Simulation summary

formula  space group  system  experimental value  theory  volume per atom [A^3/atom]
orthorhombic Li2NiAs2  Cmcm, No. 63  -  -  DFT-LDA  15.6
Mo  Im-3m  at 5 GPa  Mo (Im-3m) at ambient pressure: volume = 15.59 Å³/atom (diffraction)  TPSS  15.4